MACE-MPA-0 (machine-learned potential) gives gamma′-Fe$_{3}$NPd (-1.2% biaxial strain in the (001) plane) a V/N of 11.1 Å³ per atom.
EAM (force field) predicts that γ-TiAl (space group P4/mmm) has a V/N of 16.7 Å³ per atom.
PET-MAD-S 1.6 (machine-learned potential) gives Pt3PdGeSi3 (space group Pm) (+1% biaxial strain in the (010) plane) a V/N of 15.5 Å³ per atom.
PBEsol predicts that Ge$_{4}$NiPd$_{3}$ (space group No. 6) (+2.4% biaxial strain in the (001) plane) has a V/N of 15.5 Å³ per atom.
PBEsol predicts that CrHfN$_{3}$Ti (space group No. 156) (+1.2% uniaxial strain along [0001]) has a V/N of 9.7 Å³ per atom.
PET-OMat-S (machine-learned potential) predicts that ZrSiO4 (space group R-3m) (at 2 GPa) has a V/N of 22.4 Å³ per atom. As measured, ZrSiO4 (I41/amd) at ambient pressure has a volume of 10.97 Å³/atom (diffraction).
PBE predicts that Bi2TiAlO6 (space group Fm-3m) (at 3 GPa) has a V/N of 11.5 Å³ per atom.
LDA predicts that AlAs$_{4}$B$_{3}$ (space group No. 44) (at 3 GPa) has a V/N of 14.9 Å³ per atom.
LDA predicts that bismuth antimonate (space group No. 115) (at 15 GPa) has a V/N of 11.4 Å³ per atom. As measured, BiSbO4 (C2/c) at ambient pressure has a volume of 12.86 Å³/atom (293 K, diffraction).
non-SCC DFTB (tight binding) predicts that SiC (space group Amm2) has a V/N of 11.3 Å³ per atom. As measured, SiC (R3m) has a volume of 10.36 Å³/atom (diffraction).
GFN1-xTB (tight binding) predicts that wurtzite InAs (space group P63mc) (+2% uniaxial strain along [1-100]) has a V/N of 28.3 Å³ per atom. As measured, unstrained InAs (F-43m) has a volume of 27.79 Å³/atom (diffraction).
PBE gives PbSrZr2O6 (space group P4/mmm) a V/N of 14.6 Å³ per atom.
r2SCAN predicts that Hf2CN (space group Pm) has a V/N of 12.0 Å³ per atom.
PBE predicts that LaIn3 (space group Pm-3m) has a V/N of 27.6 Å³ per atom.
r2SCAN predicts that SnGe4Pb (space group P21) has a V/N of 27.5 Å³ per atom.
PBEsol gives HfO$_{6}$SnSr$_{2}$ (space group No. 127) a V/N of 13.4 Å³ per atom.
PBE gives Al$_{2}$PSb (space group No. 115) (-2.4% uniaxial strain along [100]) a V/N of 24.8 Å³ per atom.
PBE predicts that ruthenium (space group No. 225) has a V/N of 13.9 Å³ per atom. As measured, Ru (P63/mmc) has a volume of 13.57 Å³/atom (diffraction).
WC gives B2 MgTl (space group No. 221) a V/N of 24.3 Å³ per atom. In experiments on it, the volume is 23.88 Å³/atom (diffraction).
MACE-MPA-0 (machine-learned potential) gives AuIn$_{4}$Ni$_{7}$ (space group No. 187) (at 12 GPa) a V/N of 13.8 Å³ per atom.
PET-MAD-S 1.6 (machine-learned potential) predicts that simple cubic bismuth has a V/N of 34.5 Å³ per atom. Measurements on Bi (R-3m) find a volume of 35.38 Å³/atom (diffraction).
PET-OMat-S (machine-learned potential) gives tantalum carbide (space group No. 194) a V/N of 13.2 Å³ per atom. In the lab, TaC (Fm-3m) shows a volume of 11.04 Å³/atom (diffraction).
MACE-MPA-0 (machine-learned potential) gives Mg$_{3}$O$_{4}$Zn (space group No. 65) (+2.4% biaxial strain in the (001) plane) a V/N of 10.1 Å³ per atom.
PET-OMAD-S (machine-learned potential) predicts that Na2CaSnO4 (space group C2/m) (-1.6% biaxial strain in the (010) plane) has a V/N of 12.4 Å³ per atom.